Calculated properties

monoclinic Li2LuSiN3 (C2/m, No. 12)
functional: r2SCAN
ion-clamped dielectric constant (r²SCAN): 4.92

tetragonal Li2CuPS4 (I-4, No. 82)
functional: r2SCAN
bulk modulus K: 48 GPa

(001) monoclinic Ba2SrAs2 surface (P21/c, No. 14)
functional: r2SCAN
surface energy per unit area: 0.5 J/m^2

trigonal Zr12As13 (P-3m1, No. 164)
functional: r2SCAN
weighted surface energy γ̄ (Wulff shape): 0.61 J/m^2
area fraction of the dominant facet family in the Wulff shape: 64 %
flatness of the equilibrium crystal habit: 3.31
elongation of the Wulff shape: 1
particle sphericity from the Wulff construction: 0.70
formation energy of a 5 nm nanoparticle: -1.114 eV/atom

SrBiO2Cl (Cmcm)
functional: HSE06
calculated electronic band gap: 4.5 eV
experiment: band gap 3.5 eV (powder)

rhombohedral ThPI (R-3m, No. 166)
functional: r2SCAN
formation energy from the elements: -1.5 eV/atom

LaPb7 (P4/mmm)
functional: r2SCAN
bulk modulus K: 46 GPa

monoclinic Dy2Os2Sn (C2/c, No. 15)
functional: PBEsol
remark: 4f moments left out
net magnetic moment μ: 0.0 μB/atom

(104) tetragonal Ni2Pt2Zn3Ge surface (P4/mmm, No. 123), slab: large
functional: RPBE
ΔE_H (RPBE): -0.19 eV
ΔE_S (RPBE): -1.03 eV
difference in energy of adsorption (H minus S) at the GGA-RPBE level: 0.84 eV

monoclinic Hf2TiO6 (Cc, No. 9)
functional: r2SCAN
EST (electron): 0.82 eV
electron polaron level depth (E_CBM − ε_pol): 1.72 eV
electron self-trapping energy at a metal or metalloid site: 0.82 eV

H4Si2C2OF2 (Imm2)
functional: G0W0@r2SCAN, before the exciton
calculated Eg (G0W0, no excitonic correction): 8.34 eV

trigonal Hf10Ga4Sn3N (P31m, No. 157), no spin
functional: r2SCAN
volume per atom: 19 Å3/atom

tetragonal Dy2Ge2O7 (P41212, No. 92)
functional: PBEsol, with faces that a learned potential relaxed and DFT didn't
energy of formation of a 5 nm nanocrystal based on surface slabs optimised with an ML potential instead of DFT: -2.541 eV/atom

(11-22) α-quartz-type BeF2 surface
functional: r2SCAN+rVV10
surface energy per unit area: 0.9 J/m^2

tetragonal CuZn2AlS4 (I-4, No. 82)
functional: HSE06
net magnetic moment μ: 0.0 μB/atom

tetragonal AcVO4 (I41/a, No. 88), silicon substituting for vanadium
functional: derived from HSE06, and from the study of a defect (r2SCAN, against HSE06's band edges, with one trapped carrier's self-interaction removed)
impurity acceptor level depth, measured from the closest band edge: 1.50 eV